Computed values

crystal  space group  functional  remark  result  observed
Ba4O10Ru3  Cmce  r2SCAN  -  first-order pressure coefficient of the electronic gap -1.4 meV/GPa; calculated bandgap volume deformation potential αV 0.15 eV; calculated aV (lowest direct gap) 0.19 eV; volume dependence of the magnetic moment, ∂ln m/∂ln V 0.79; bulk modulus (K) 108 GPa  bulk modulus 113.3 GPa (X-ray diffraction to 5.4 GPa)
Cs2Cu2S4Ti  P42/mcm  r2SCAN+rVV10  -  G-modulus 24.9 GPa; Young's modulus 61.7 GPa; Poisson ratio 0.24; theoretical density 4.35 g/cm3; bulk modulus (K) 39.4 GPa; universal elastic anisotropy index 0.17  -
NiPt2Zn4  R-3m  r2SCAN  -  nickel 3d occupation number per atom 9.1; nickel 3d band centre (filled states only, Fermi level at zero) -1.37 eV; platinum 5d occupation number per atom 9.4; platinum 5d band centre (filled states only, Fermi level at zero) -3.53 eV; zinc 3d occupation number per atom 10; zinc 3d band centre (filled states only, Fermi level at zero) -7.25 eV  -
BaCaGe4  Immm  r2SCAN  -  Vzz(Ba) 5.45 ×10²¹ V/m²; Ba-site field-gradient asymmetry parameter 0.07; absolute value of eQV_zz/h at the barium nucleus 31.1 MHz; highest zero-field quadrupole resonance frequency of the Ba nuclei 15.6 MHz; Vzz(Ca) -1.69 ×10²¹ V/m²; Ca-site field-gradient asymmetry parameter 0.85  -
Y3Mg3CuZn2  P-62m  r2SCAN  metallic, and in good metals electrons carry most of the heat  Wiedemann–Franz electronic thermal conductivity at 300 K 17 W/(m K); B/G 1.92; vl 4.81 km s⁻¹; speed of sound (transverse waves) 2.67 km s⁻¹; mean acoustic wave velocity 2.97 km s⁻¹; Debye characteristic temperature 315 K; minimum lattice thermal conductivity 0.71 W/(m K)  -
Mn11TiZr  Cm  r2SCAN  -  zirconium 4d occupation number per atom 3.2; zirconium 4d band centre (filled states only, Fermi level at zero) -1.81 eV; titanium 3d occupation number per atom 3.0; titanium 3d band centre (filled states only, Fermi level at zero) -1.33 eV; manganese 3d occupation number per atom 5.6; manganese 3d band centre (filled states only, Fermi level at zero) -3.16 eV  -
Ce2Ni2Si2Y  R-3m  r2SCAN  -  nearest-neighbour Ni–Si distance 2.37 Å; Ce–Ce nearest-neighbor distance 2.87 Å; nearest-neighbour Y–Si distance 3.04 Å  -
CaCuCmO3Cl  P4/nmm  r2SCAN+U  -  cell volume per atom 15 Å³/atom  -
CoLa4Mg  F-43m  r2SCAN  -  heat of formation -0.1 eV/atom  -
Ba2GaSi  Amm2  r2SCAN  -  elastic constant C44 17.9 GPa; elastic constant C55 11.5 GPa; elastic constant C66 32.0 GPa  -
AgCl6NpRb  P-31c  r2SCAN+rVV10 shifted to the HSE06 gap  -  E_onset (direct absorption, α = 1/μm) 2.92 eV; calculated excess of the optical onset over the energy gap 0.05 eV; E_onset (direct absorption, α = 10/μm) 4.15 eV; coefficient of direct absorption for 589 nm light 0.00 per μm; ideal solar conversion efficiency of a 0.5 micron thick PV cell without phonon-assisted absorption 4.4 %  -
GaGe2Sc5  I4/mcm  r2SCAN  -  Fermi-level density of states 0.48 per eV per atom  -
SrRh2InGe  P4/nmm  r2SCAN  -  mean Bader atomic volume of strontium 17.8 Å³; mean Bader atomic volume of rhodium 22.4 Å³; mean Bader atomic volume of indium 20.5 Å³; mean Bader atomic volume of germanium 17.4 Å³  -
Au4TiZn  C2/m  r2SCAN  -  mean Bader atomic volume of titanium 9.7 Å³; mean Bader atomic volume of gold 19.7 Å³; mean Bader atomic volume of zinc 11.4 Å³  -
C15H13Br2MnN3  P-1  r2SCAN+rVV10  -  nearest-neighbour N–H distance 1.02 Å; nearest-neighbour H–C distance 1.08 Å; nearest-neighbour N–C distance 1.32 Å; C–C nearest-neighbor distance 1.37 Å; nearest-neighbour N–Mn distance 2.23 Å; nearest-neighbour Mn–Br distance 2.60 Å  -
GaZnZr4  I422  r2SCAN  -  maximum ρλ over the transport axes 30.7 ×10⁻¹⁶ Ω m²  -